Computed values

Na2VF4 (Cmmm) was studied in r2SCAN+U, where its volume per atom equals 14 Å^3/atom.
CuFeF5 (C2/c) was studied in GGA-PBE, where its volume per atom equals 19 Å^3/atom.
elpasolite K2LiScF6 (Fm-3m) was studied in HSE, where its volume per atom equals 14 Å^3/atom.
Ba3Ta3O6(BO3)2 (P-62m) was studied in r²SCAN, where its volume per atom equals 14 Å^3/atom.
KDy(SO4)2 (P-3m1, no. 164) was studied in r²SCAN, where its volume per atom equals 16 Å^3/atom.
inverse spinel magnesium gallate (Imma, no. 74) (NM calculation) was studied in r2SCAN+U, where its volume per atom equals 10 Å^3/atom.
Measurements on Ba2GeS4 (Pnma) find a volume of 26.92 Å³/atom (diffraction). Ba2GeS4 (Pnma, no. 62) was studied in r2SCANh, where its volume per atom equals 27 Å^3/atom.
When YCo2 (Fd-3m) is measured, the volume is 15.65 Å³/atom (diffraction). YCo2 (P63/mmc, no. 194) was studied in GGA-PBE, where its volume per atom equals 16 Å^3/atom.
Rb2FeVF6 (I4/mmm, no. 139) was studied in r²SCAN, where its volume per atom equals 14 Å^3/atom.
Within r2SCAN+U, Li3Co2VO6 (C2, no. 5) is found to have a volume per atom of 9 Å^3/atom.
In the lab, Rb3MnF7 (P4/mbm) shows a volume of 17.35 Å³/atom (diffraction). Rb3MnF7 (P4/mbm, no. 127) was studied in r2SCAN+U, where its volume per atom equals 17 Å^3/atom.
Experimentally, BaBiBS4 (C2/m) has a volume of 24.76 Å³/atom (293 K, diffraction). BaBiBS4 (C2/m, no. 12) was studied in r²SCAN, where its volume per atom equals 26 Å^3/atom.
Within GGA-PBE, Li2CaSn (Fm-3m) is found to have a volume per atom of 21 Å^3/atom.
Within r²SCAN, La2YMn3P3O3 (Cmme, no. 67) is found to have a volume per atom of 18 Å^3/atom.
LaLu2O3F3 (Cm, no. 8) was studied in HSE, where its volume per atom equals 14 Å^3/atom.
Within HSE, Ba2AcBiO6 (Fm-3m) is found to have a volume per atom of 18 Å^3/atom.